Calculated properties

fcc neodymium (space group Fm-3m) (no spin) was studied in GGA-PBE, where its ρ equals 6.75 g/cm³ and its density of states at the Fermi level equals 1.41 per eV per atom. Experiment gives Nd (α, hexagonal, P63/mmc) a density of 7.007 g/cm³ (293 K).
Within r2SCAN meta-GGA, WRe2C (space group P3m1) is found to have a shear modulus μ of 164 GPa and a tensile modulus of 432 GPa.
ThFe₂ (space group Fd-3m) was studied in r2SCAN meta-GGA, where its maximum local magnetic moment equals 2.52 μB, its Js equals 0.84 T, its absolute spin polarisation at the Fermi level equals 27 % and its min(E_non-FM) − EFM equals 10 meV per magnetic atom.
HgBeCrF₄ (space group P4/n) was studied in r2SCAN meta-GGA, where its calculated minimum direct band gap equals 2.29 eV.
CuBeAs (space group P4/nmm) was studied in r2SCAN meta-GGA, where its calculated minimum direct band gap equals 0.96 eV.
Mn₂CrI₆ (space group P2₁/c) was studied in r2SCAN+U+rVV10, where its calculated minimum direct band gap equals 1.08 eV.
CsCuZrSe₃ (space group Cmcm) was studied in HSE06 under pressure (with r2SCAN+rVV10's cells and pressures), where its dE_g/d ln V of the lowest direct gap (HSE06) equals 1.11 eV.
Within r2SCAN meta-GGA, KAu₃Se₂ (space group P-3m1) is found to have a ρ of 7.65 g/cm³, an E_hull (compound itself excluded from the hull) of 5 meV per atom and an E_coh of 3.17 eV/atom.
Within r2SCAN meta-GGA, CsCl-type osmium monosilicide is found to have a ρ of 14.33 g/cm³, an E_coh of 6.74 eV/atom and a density of states at the Fermi level of 0.131 per eV per atom. In experiments on OsSi (Pm-3m), the density is 13.98 g/cm³ (CsCl type).
KCr₂F₇ (space group Imma) was studied in r2SCAN+U, where its E_f equals -3.0 eV/atom.
Within r2SCAN+rVV10, Ca2GeICl4 (space group P-3m1) is found to have an E_f of -2.1 eV/atom.
Li5Mn6N6 (space group C2/m) was studied in r2SCAN meta-GGA, where its maximum local magnetic moment equals 3.01 μB, its Js equals 0.00 T and its absolute spin polarisation at the Fermi level equals 0.0 %.
Within r2SCAN meta-GGA, Au₃Cd (space group I4/mmm) is found to have a volume per atom of 18 Å³ per atom. In experiments on Au3Cd (P4/mmm), the volume is 17.46 Å³/atom (diffraction).
Within HSE06 hybrid DFT, AlRhSe₃ (space group Pna2₁) is found to have a calculated VBM–CBM gap of 1.1 eV.
B27-titanium monoboride was studied in GGA-PBE, where its E_f equals -0.8 eV/atom. In the lab, it shows a formation enthalpy of -167.2 kJ/mol (SHS calorimetry).
Within r2SCAN meta-GGA, Sc₄Pt₇Ga₆ (space group R3m) is found to have a ρ of 11.16 g/cm³, an E_hull (compound itself excluded from the hull) of 95 meV per atom, an E_coh of 5.29 eV/atom and a density of states at the Fermi level of 0.47 per eV per atom.